First-principles data

In the lab, CuLiO4V (Imma) shows an ordered moment of 0.31 μB (for Cu, by neutron diffraction, on a single crystal). We ran PBEsol on orthorhombic CuLiO4V and found that its spin magnetic moment of Cu is 0.56 μB.
When CuCl2 (C2/m) is measured, the ordered moment is 0.5 μB (monoclinic layered, for Cu, 2 K, neutron powder diffraction). When tolbachite (CuCl2) in C2/m is calculated with r2SCAN, the spin magnetic moment of Cu is 0.57 μB.
When CuSO4·5H2O in No. 2 is calculated with r2SCAN+D3, the spin magnetic moment of Cu is 0.77 μB.
As measured, CuF3K (I4/mcm) has an ordered moment of 0.54 μB (tetragonal polytype, I4/mcm, for Cu). When perovskite CuF3K in No. 140 is calculated with r2SCAN+D4, the spin magnetic moment of Cu is 0.73 μB.
When Cl2CuO2Sr2 (I4/mmm) is measured, the ordered moment is 0.34 μB (for Cu, neutron scattering). When Cl2CuO2Sr2 in No. 139 is calculated with revPBE (remark: it relaxed far from the starting structure), the spin magnetic moment of Cu is 0.00 μB.
When Cl4Cs2Cu in No. 62 is calculated with r2SCAN+U+rVV10, the spin magnetic moment of Cu is 0.60 μB.
When BaCuO5Y2 (Pnma) is measured, the ordered moment is 0.55 μB (orthorhombic Pnma, for Cu, neutron diffraction). When BaCuO5Y2 in No. 62 is calculated with revPBE, the spin magnetic moment of Cu is 0.55 μB.
In experiments on Ba2Cl2Cu3O4 (I4/mmm), the ordered moment is 0.58 μB (for Cu, 5 K, neutron powder diffraction). When Ba2Cl2Cu3O4 in No. 139 is calculated with BEEF-vdW, the spin magnetic moment of Cu is 0.46 μB.
We ran HSE06 on BaCuB2O5 in C2 and found that its spin magnetic moment of Cu is 0.75 μB.
We ran LDA on dioptase (CuSiO3·H2O) and found that its spin magnetic moment of Cu is 0.53 μB.
Measurements on CuO (C2/c) find an ordered moment of 0.68 μB (monoclinic tenorite, AF1 collinear AFM phase, for Cu, neutron diffraction). We ran vdW-DF3-opt2 on monoclinic CuO in No. 15 and found that its spin magnetic moment of Cu is 0.00 μB.
We ran r2SCAN+D4 on CdCuO6Se2 in No. 14 and found that its spin magnetic moment of Cu is 0.68 μB.
We ran BLYP on BiClCu3O8Se2 francisite and found that its spin magnetic moment of Cu is 0.57 μB.
We ran r2SCAN+D4 on orthorhombic CuGeO3 and found that its spin magnetic moment of Cu is 0.69 μB.
Measurements on Cu2O(SO4) (C2/m) find an ordered moment of 0.86 μB (monoclinic dolerophanite, for Cu, 1.5 K, neutron powder diffraction). We ran rev-vdW-DF2 on Cu2O(SO4) in C2/m and found that its spin magnetic moment of Cu is 0.49 μB.
When Y-124 (Ba2Cu4O8Y) is calculated with LAK, the spin magnetic moment of Cu is 0.57 μB.
In the lab, Ca2CuO3 (Immm) shows an ordered moment of 0.09 μB (quasi one-dimensional corner-sharing Cu-O chain structure, single crystal, for Cu, zero-field muon spin relaxation). We ran r2SCAN+rVV10 on Ca2CuO3 in Immm and found that its spin magnetic moment of Cu is 0.48 μB.
When brown phase BaCuNd2O5 is calculated with HSEsol (remark: 4f moments left out), the spin magnetic moment of Cu is 0.68 μB.
We ran LAK on CuAl2O4 in Fd-3m and found that its spin magnetic moment of Cu is 0.73 μB.
We ran r2SCAN+U on CuAs2O4 in P42/mbc and found that its spin magnetic moment of Cu is 0.72 μB.
Measurements on Nd2CuO4 (I4/mmm) find an ordered moment of 0.4 μB (single crystal, for Cu, 78 K, neutron diffraction). When T′-Nd2CuO4 in I4/mmm is calculated with vdW-DF-cx (remark: 4f moments left out), the spin magnetic moment of Cu is 0.00 μB.
We ran B3LYP on CuHgO6Se2 in No. 14 (remark: it relaxed far from the starting structure) and found that its spin magnetic moment of Cu is 0.72 μB.
We ran LAK on Ba2CuO6Te in No. 12 and found that its spin magnetic moment of Cu is 0.69 μB.
We ran PBE0 on haydeeite (Cl2Cu3H6MgO6) and found that its spin magnetic moment of Cu is 0.77 μB.
We ran MS2 on thiospinel CuS4V2 and found that its spin magnetic moment of Cu is 0.04 μB and its spin magnetic moment of V is 1.48 μB.
When YBCO (Ba2YCu3O7) is calculated with SCAN, the spin magnetic moment of Cu is 0.49 μB.
In experiments on CuO4W (P-1), the ordered moment is 0.67 μB (for Cu). We ran PBE+U on triclinic CuO4W and found that its spin magnetic moment of Cu is 0.57 μB.
When BaCuO5Sm2 in No. 62 is calculated with PBEsol (remark: 4f moments left out), the spin magnetic moment of Cu is 0.53 μB.
We ran RPBE on BaCuDy2O5 in No. 62 (remark: 4f moments left out) and found that its spin magnetic moment of Cu is 0.54 μB.
When Cu3CdTi4O12 in Im-3 is calculated with HSE06, the spin magnetic moment of Cu is 0.74 μB.
We ran r2SCAN on Ho-211 (BaCuHo2O5) (remark: 4f moments left out) and found that its spin magnetic moment of Cu is 0.63 μB.
We ran r2SCAN+rVV10 on BaEr2CuO5 in Pnma (remark: 4f moments left out) and found that its spin magnetic moment of Cu is 0.63 μB.